* TeSO<sub>4</sub> (space group C2/c, #15), at 2 GPa: r2SCAN+D3(BJ) volume 16.5 Å³ per atom
* SiGe7N16 (space group R-3): DFT-PBEsol volume 8.4 Å³ per atom
* wurtzite mercury telluride: WC bulk modulus 42 GPa [expt.: HgTe (F-43m): bulk modulus 45.5 GPa]
* Gd2Pd6In (space group P-3m1), +1.5% uniaxial strain along [0001]: DFT-PBEsol net magnetic moment 1.58 μB per atom
* Fe<sub>4</sub>Co<sub>3</sub>PtB<sub>4</sub> (space group Amm2, #38): PET-OMat-S (machine-learned potential) bulk modulus 231 GPa
* Cd<sub>6</sub>HfO<sub>8</sub> (space group Fm-3m, #225), at 2 GPa: DFT-HSE06 calculated band gap 1.58 eV
* YSb<sub>2</sub>O<sub>4</sub>Cl (space group P4/mmm, #123): DFT-PBEsol elastic constant C33 103.6 GPa, elastic constant C44 27.88 GPa, Poisson's ratio (Hill average) 0.270, longitudinal speed of sound in a polycrystal 5.028 km/s, transverse speed of sound in a polycrystal 2.822 km/s, elastic Debye temperature 377.6 K
* SnPb2Si13 (space group P-42m), +2.4% biaxial strain in the (001) plane: M06-SX calculated band gap 0.30 eV
* UIr2Ge2 (space group I4/mmm), +2% biaxial strain in the (001) plane: CHGNet 0.3.0 (machine-learned potential) (remark: not the ground state) energy relative to the unstrained cell 3.090 meV/atom, mean in-plane stress, positive in tension 1.004 GPa
* AgAlS2 (space group Amm2): SOGGA density of states within about 0.4 eV of the Fermi level 0.115 states/eV per atom
* ordered CdS<sub>0.4</sub>Se<sub>0.4</sub>Te<sub>0.2</sub> (space group P1, #1), Cm order with 58% unlike pairs: MACE-MPA-0 (machine-learned potential) energy relative to the C2/m order 1.308 meV/atom
* RuPt4Ni3 (space group I4/mmm): DFT-PBEsol net magnetic moment 0.29 μB per atom
* 1T-HfTe2 (space group P-3m1), +3.6% shear strain between [11-20] and [0001]: HSE06+D3(BJ) density of states within about 0.2 eV of the Fermi level 0.086 states/eV per atom
* Rb6Bi2SC4O16 (space group Fd-3): DFT-PBEsol density of states within about 0.4 eV of the Fermi level 0.198 states/eV per atom
* LiAgC2 (space group P-6m2), +1.5% biaxial strain in the (0001) plane: DFT-HSE06 calculated band gap 2.56 eV
* ScIn<sub>2</sub>SiTe<sub>2</sub> (space group C2/c, #15), at 1 GPa: WC calculated band gap 0.00 eV
* TaMo7 (space group P4/mmm), -0.8% uniaxial strain along [110]: DFT-PBEsol volume 15.5 Å³ per atom
* Ca<sub>6</sub>HfS<sub>8</sub> (space group Fm-3m, #225): DFT-HSE06 volume 24.1 Å³ per atom
* W<sub>5</sub>TiN<sub>6</sub> (space group P3m1, #156): MACE-MPA-0 (machine-learned potential) elastic constant C44 48.69 GPa, Poisson's ratio (Hill average) 0.363, longitudinal speed of sound in a polycrystal 4.605 km/s, transverse speed of sound in a polycrystal 2.138 km/s, elastic Debye temperature 314.5 K
* calcium metaniobate (CaNb<sub>2</sub>O<sub>6</sub>) (space group C2/m, #12): MACE-MPA-0 (machine-learned potential) formation energy -2.95 eV per atom [expt.: CaNb2O6 (Pbcn): formation enthalpy -2664 kJ/mol (powder, 298.15 K)]
* ordered Hf<sub>0.5</sub>Zr<sub>0.5</sub>Pt<sub>6</sub>In (space group I4/mmm, #139): DFT-PBEsol volume 15.9 Å³ per atom
* ScNbN<sub>2</sub> (space group P3m1, #156): DFT-r2SCAN volume 11.0 Å³ per atom
* Ni<sub>3</sub>Cd (space group I4/mmm, #139), spins ferromagnetic: DFT-PBEsol density of states within about 0.4 eV of the Fermi level 1.311 states/eV per atom, spin polarisation near the Fermi level -33.95 %, largest spin moment on one atom 0.344 μB
* ZrTaCSn (space group P3m1, #156): AM05 (remark: doubtful: it includes the strain energy of another functional's geometry) formation energy -0.66 eV per atom